{"compound": "KCaSbCl6", "space_group": "No. 149", "method": "r²SCAN", "formation energy [eV per atom]": -1.85}
{"compound": "BaCaHf2O6", "space_group": "Fm-3m", "method": "PBEsol", "remark": "doubtful", "hole mass (harmonic mean over directions) [m_e]": 1.220}
{"compound": "lithium orthoniobate (Li3NbO4)", "space_group": "No. 12", "method": "AM05", "volume [Å³ per atom]": 9.4, "measured": "volume 9.48 Å³/atom (300 K, diffraction)"}
{"compound": "Mn3FeNi2", "space_group": "No. 123", "method": "MEAM (force field)", "lowest optical phonon at the zone centre (negative if imaginary) [cm⁻¹]": 131.8}
{"compound": "NaBaZnBi", "space_group": "No. 216", "method": "HSE06", "formation energy [eV per atom]": -0.50}
{"compound": "LiSc4Ir2", "space_group": "No. 166", "method": "MACE-MPA-0 (machine-learned potential)", "volume [Å³ per atom]": 19.3}
{"compound": "CeIrAl4Sn2", "space_group": "P4/mmm", "method": "PBEsol", "remark": "doubtful: the average over energy may be far from the value at the Fermi level itself, and can even change the other way", "density of states within about 0.2 eV of the Fermi level [states/eV per atom]": 1.313}
{"compound": "cubic perovskite potassium niobium oxide", "system": "-0.5% uniaxial strain along [001]", "method": "LDA", "volume [Å³ per atom]": 12.3, "measured": "unstrained KNbO3 (P4mm): volume 12.98 Å³/atom (diffraction)"}
{"compound": "FeRh2Ge", "space_group": "No. 139", "system": "spins up-up-down", "method": "MGGAC", "density of states within about 0.4 eV of the Fermi level [states/eV per atom]": 0.467, "spin polarisation near the Fermi level [%]": -9.61, "largest spin moment on one atom [μB]": 3.344}
{"compound": "Ga5AlP2Sb4", "space_group": "C2", "system": "-0.8% biaxial strain in the (001) plane", "method": "r²SCAN", "longest distance from P to its first shell of neighbours [Å]": 2.403, "strain normal to the (001) plane [%]": 0.665}
{"compound": "CaAg", "space_group": "No. 221", "method": "v2-sregTM", "calculated band gap [eV]": 0.00}
{"compound": "Ti2N2Se", "space_group": "No. 194", "method": "r²SCAN", "bulk modulus [GPa]": 166}
{"compound": "AlPTe2Se2", "space_group": "No. 1", "method": "r²SCAN", "formation energy [eV per atom]": -0.29}
{"compound": "CaSn2S3", "space_group": "P-3m1", "system": "at 4.5 GPa", "method": "LDA", "onset of strong absorption (10 per μm) [eV]": 1.744, "reflectance at 589 nm [%]": 42.45, "refractive index at 589 nm": 4.573, "extinction coefficient at 589 nm": 0.853, "refractive index at 193 nm": 1.054, "extinction coefficient at 193 nm": 1.959}
{"compound": "BaSr3Au4Sn4", "space_group": "C2/m", "method": "SevenNet-l3i5 (machine-learned potential)", "volume [Å³ per atom]": 29.4}
{"compound": "In2Al5N6As", "space_group": "No. 160", "method": "TASK", "calculated band gap [eV]": 0.00}
{"compound": "Y2Pt2In", "space_group": "P4/mbm", "system": "-1.5% biaxial strain in the (001) plane", "method": "HSE06", "remark": "doubtful", "density of states within about 0.2 eV of the Fermi level [states/eV per atom]": 0.432, "energy relative to the unstrained cell [meV/atom]": 5.039}
{"compound": "zircon-type hafnium orthosilicate", "system": "-1% biaxial strain in the (001) plane", "method": "HSE06", "volume [Å³ per atom]": 10.5, "measured": "unstrained HfSiO4 (I41/amd): volume 10.73 Å³/atom (diffraction)"}
{"compound": "Rb2Na2AuBr2Cl", "space_group": "No. 10", "method": "HSE06", "mean electron effective mass [electron masses]": 0.46}
{"compound": "Ag12Ga3Sn", "space_group": "No. 123", "method": "PET-OMat-S (machine-learned potential)", "shear modulus (Hill average) [GPa]": 15.24, "Young's modulus (Hill average) [GPa]": 42.92, "elastic constant C11 [GPa]": 93.05, "elastic constant C12 [GPa]": 64.64, "elastic constant C13 [GPa]": 75.14, "elastic constant C33 [GPa]": 83.40}
{"compound": "Mg2ZnAl", "space_group": "P4mm", "method": "PET-OMat-S (machine-learned potential)", "lowest optical phonon at the zone centre (negative if imaginary) [cm⁻¹]": 105.1}
{"compound": "CoIrAl", "space_group": "No. 216", "system": "spins parallel", "method": "PBEsol", "net magnetic moment [μB per atom]": 0.71}
{"compound": "MnBr2Cl", "space_group": "No. 40", "method": "r²SCAN", "net magnetic moment [μB per atom]": 1.00}
{"compound": "trimanganese silicide (Mn3Si)", "space_group": "No. 221", "system": "on the lattice of Mn3Ge", "method": "PET-OMat-S (machine-learned potential)", "longitudinal speed of sound in a polycrystal [km/s]": 7.062, "transverse speed of sound in a polycrystal [km/s]": 3.706, "elastic Debye temperature [K]": 535.8}
{"compound": "NaNbS2", "space_group": "No. 187", "method": "LDA", "remark": "doubtful: it includes the strain energy of another functional's geometry", "formation energy [eV per atom]": -1.41}
{"compound": "In3GaAs2Sb2", "space_group": "Pmm2", "system": "+1.5% biaxial strain in the (001) plane", "method": "PBEsol", "energy relative to the unstrained cell [meV/atom]": 2.788, "mean in-plane stress, positive in tension [GPa]": 0.996}
{"compound": "ordered BBr1.5I1.5", "space_group": "No. 6", "system": "at 4 GPa", "method": "rev-vdW-DF2", "volume [Å³ per atom]": 26.9}
{"compound": "ScTi2N3", "space_group": "No. 164", "method": "HSE06", "formation energy [eV per atom]": -1.93}
{"compound": "YLuAl2O6", "space_group": "No. 164", "system": "+1% uniaxial strain along [1-100]", "method": "DD-r2SCANH", "calculated band gap [eV]": 6.51}
{"compound": "Nb7Ni", "space_group": "No. 166", "method": "PBEsol", "volume [Å³ per atom]": 16.7}
{"compound": "Cu2HgSiS2TeSe", "space_group": "No. 1", "system": "-4.5% biaxial strain in the (001) plane, other dimensions held", "method": "HSE06", "calculated smallest direct gap [eV]": 1.569, "energy relative to the unstrained cell [meV/atom]": 43.25, "mean in-plane stress, positive in tension [GPa]": -7.573}
{"compound": "Ti2CoAl5", "space_group": "No. 123", "system": "at 1.5 GPa", "method": "PET-OMat-S (machine-learned potential)", "volume [Å³ per atom]": 14.7}